First-principles data

- Ta3Ge5Si in C2, #5, (001) face, 6.8 Å thin film: r²SCAN density of states within about 0.2 eV of the Fermi level 0.587 states/eV per atom
- CuIr in P4/mmm, #123: PBE density of states within about 0.2 eV of the Fermi level 1.502 states/eV per atom, mean Fermi velocity 3.489 10⁵ m/s
- Ti2Zn, (001) film, about 11 Å thick, with Hf for the outermost Ti: r²SCAN density of states within about 0.2 eV of the Fermi level 0.665 states/eV per atom, spin polarisation near the Fermi level 20.21 %, largest spin moment on one atom 0.175 μB
- MoHfSi in Pnma, #62, (001) face, 8.1 Å thin film: PBEsol density of states within about 0.2 eV of the Fermi level 0.618 states/eV per atom
- Pb3CSe in P3m1, #156, 2D form, 2-layer stack: LDA (VWN) density of states within about 0.2 eV of the Fermi level 0.420 states/eV per atom
- L10 iron platinum in P4/mmm, #123: PBEsol density of states within about 0.2 eV of the Fermi level 0.647 states/eV per atom, mean Fermi velocity 5.147 10⁵ m/s, spin polarisation near the Fermi level -34.87 %, largest spin moment on one atom 2.855 μB; vs experiment: ordered moment = 2.8 μB (for Fe, by neutron diffraction, on a bulk sample)
- PtIrSi2 in P21/m, #11, (001) face, 12.1 Å thin film: r2SCAN+SOC density of states within about 0.2 eV of the Fermi level 0.284 states/eV per atom
- niobium disulphide (NbS2) in R-3m, #166, 2D form, 2-layer stack: PBEsol density of states within about 0.2 eV of the Fermi level 0.579 states/eV per atom
- HfSnSe2Te2 in Pm, sheet, 2 layers: LDA (remark: doubtful) density of states within about 0.2 eV of the Fermi level 0.243 states/eV per atom
- ordered Zr0.5Ti0.5N in P4/mmm, #123: PBEsol density of states within about 0.2 eV of the Fermi level 0.421 states/eV per atom, mean Fermi velocity 7.260 10⁵ m/s
- MoWGeSi3 in Amm2, #38, (010) face, 6.8 Å thin film: r2SCAN+rVV10 density of states within about 0.2 eV of the Fermi level 0.691 states/eV per atom
- NiPdCo in P3m1, #156, (11-20) face, 3.9 Å thin film: vdW-DF2 density of states within about 0.2 eV of the Fermi level 1.371 states/eV per atom, spin polarisation near the Fermi level -74.54 %, largest spin moment on one atom 2.050 μB
- Si3C2Ge in Imm2: PBEsol density of states within about 0.2 eV of the Fermi level 0.136 states/eV per atom
- Hf2ZrSe3Te3 in Cm, sheet, 1 layer: PBE+D3(BJ) density of states within about 0.2 eV of the Fermi level 0.184 states/eV per atom
- Ag2PdSn in Pmmn, (100) surface, 9.3 Å film: LDA density of states within about 0.2 eV of the Fermi level 0.366 states/eV per atom
- tetrataenite (FeNi), (110) face, 8.7 Å thin film: PBEsol density of states within about 0.2 eV of the Fermi level 0.916 states/eV per atom, largest spin moment on one atom 2.914 μB